Calculated properties

A sheet of WSTe was studied in DFT-PBEsol (remark: doubtful), where its ionisation energy equals 5.76 eV. Within PBE+SOC, rock-salt PbTe (Fm-3m) is found to have an average volume per atom of 35.8 Å3/atom. Experiment gives it a volume of 33.73 Å³/atom (diffraction). Within DFT-PBEsol, rhombohedral ordered Mg0.5Zn0.5S0.5Se0.5 (R3m) is found to have a Voigt–Reuss–Hill shear modulus of 30.30 GPa, an E_VRH of 80.57 GPa, an elastic stiffness constant C11 of 130.3 GPa, an elastic stiffness constant C12 of 61.03 GPa and an elastic stiffness constant C13 of 45.55 GPa. Within optB88-vdW, cubic Ta (elemental tantalum) (Im-3m) is found to have an average volume per atom of 18.1 Å3/atom. Measurements on it find a volume of 18.06 Å³/atom (diffraction). rhombohedral CuInCr2Se6 (copper indium chromium selenide) (R3) was studied in DFT-PBE, where its density of states within about 0.2 eV of the Fermi energy equals 0.399 states/eV per atom, its spin polarisation of the electronic states near the Fermi level equals 55.12 % and its maximum atom-resolved spin moment equals 2.581 μB. rhombohedral ordered Cd0.6Zn0.4Se (R3m) (+1.5% biaxial strain in the (11-20) plane, other dimensions held) was studied in DFT-r2SCAN, where its direction-averaged hole mass mh (harmonic mean) equals 0.283 m_e, its strain energy equals 4.200 meV atom⁻¹ and its avg. in-plane stress (+ = tension) equals 1.848 GPa. Ru11Rh (Amm2) (+1.2% biaxial strain in the (010) plane) was studied in DFT-r2SCAN, where its unit-cell parameter a equals 8.635 Å, its b lattice parameter equals 2.683 Å, its unit-cell edge length c equals 14.23 Å, its ρ equals 12.24 g/cc, its average distance from each atom to its closest neighbor equals 2.654 Å and its minimum first-shell coordination distance d_min of Rh equals 2.683 Å. Within GFN1-xTB (tight binding), trigonal AlIn5N6 (aluminum indium nitride) (P31m) is found to have an average volume per atom of 16.5 Å3/atom. Within DFT-PBEsol, orthorhombic ordered Ge0.25Si0.75O2 (Immm) (-1.5% uniaxial strain along [010]) is found to have a calculated minimum vertical band gap of 3.898 eV. half-Heusler ScPtSb (F-43m) was studied in rev-vdW-DF2, where its bulk modulus B0 equals 118 GPa. orthorhombic Pt2InAs (platinum indium arsenide) (Pmn2_1) was studied in rev-vdW-DF2, where its E_form equals -0.31 eV atom⁻¹. Within DFT (LDA), cubic CoSi (cobalt monosilicide) (F-43m) (remark: doubtful: it includes the strain energy of another functional's geometry) is found to have an energy difference ΔE with respect to the P213 phase of 1113 meV atom⁻¹.